Sn (space group Fm-3m) / r2SCAN (remark: doubtful: the k-mesh, or the interpolation on it, may be too coarse) / average volume per atom 27 Å³/atom [measured: Sn (I41/amd): volume 27.05 Å³/atom (diffraction)]
trigonal ClCuPSb (space group P3m1) / optB88-vdW / E_f -0.3 eV/atom
W2S3Se, sheet / LDA / hole effective mass (harmonic mean over directions) 0.429 m₀
monoclinic Nb₂O₁₀TaV (space group Pm) / PBEsol / shortest bond length from O to its first coordination sphere 1.603 angstrom / longest center-to-vertex distance in the O coordination polyhedron 2.177 angstrom
tetragonal LiMg (space group P4/mmm), with the lattice vectors of LiBi / PET-MAD-S 1.6 (machine-learned potential) / elastic tensor component C11 29.25 GPa / elastic tensor component C12 1.91 GPa / elastic tensor component C13 12.81 GPa / elastic tensor component C33 10.40 GPa / elastic tensor component C44 22.53 GPa
orthorhombic O₆Pb₂SnTi (space group Pmm2) / MACE-MPA-0 (machine-learned potential) / E_f -2.0 eV/atom
trigonal BiH₆KMg (space group P3m1) / r²SCAN+D3(BJ) / E_f 0.1 eV/atom
orthorhombic Mo₂Si₄TiZr (space group Pmm2), uniaxial [001] strain of +1% / LDA / density of states within about 0.2 eV of the Fermi energy 0.630 states/eV per atom
monoclinic Mo₂S₃Se₅W₂ (space group Cm), +2% (100) biaxial strain, out-of-plane dimension fixed / r²SCAN+D3(BJ) / hole effective mass (harmonic mean over directions) 0.759 m₀ / strain energy 11.84 meV per atom / average of the two in-plane principal stresses (tension taken as positive) 4.820 GPa
hexagonal GdTlZn (space group P6₃/mmc) / r²SCAN+D3(BJ)-ATM / average volume per atom 23 Å³/atom
monoclinic AlN₄Sc₂Y (space group C2/m) / PBE / average volume per atom 12 Å³/atom
tetragonal Ag₂As₂Ba (space group I4/mmm), uniaxial [100] strain of +4.5% / PBEsol / unit cell dimension c 10.88 angstrom / ρ_calc 7.245 g cm⁻³ / mean nearest-neighbour (NN) spacing 2.807 angstrom / shortest bond length from As to its first coordination sphere 2.589 angstrom / longest center-to-vertex distance in the As coordination polyhedron 2.741 angstrom / avg. transverse strain ε_T -1.290 % [measured: unstrained Ag2As2Ba (I4/mmm): a = 4.603, c = 10.867 Å (single crystal, 295 K, single-crystal and powder X-ray diffraction)]
antifluorite Rb2Se (space group Fm-3m), at 2 GPa / r2SCAN / average volume per atom 39 Å³/atom [measured: Rb2Se (Fm-3m) at ambient pressure: volume 42.97 Å³/atom (diffraction)]
Ga2AlP2N (space group P3m1), -1% biaxial strain in the (11-20) plane / PBEsol / average volume per atom 17 Å³/atom
K2AgVSe4 (space group Fddd), -2% biaxial strain in the (001) plane / PBEsol / theoretical band gap 0.9 eV
germanium selenide (GeSe), free-standing 2D crystal / PBEsol / E_vac − E_CBM 3.5 eV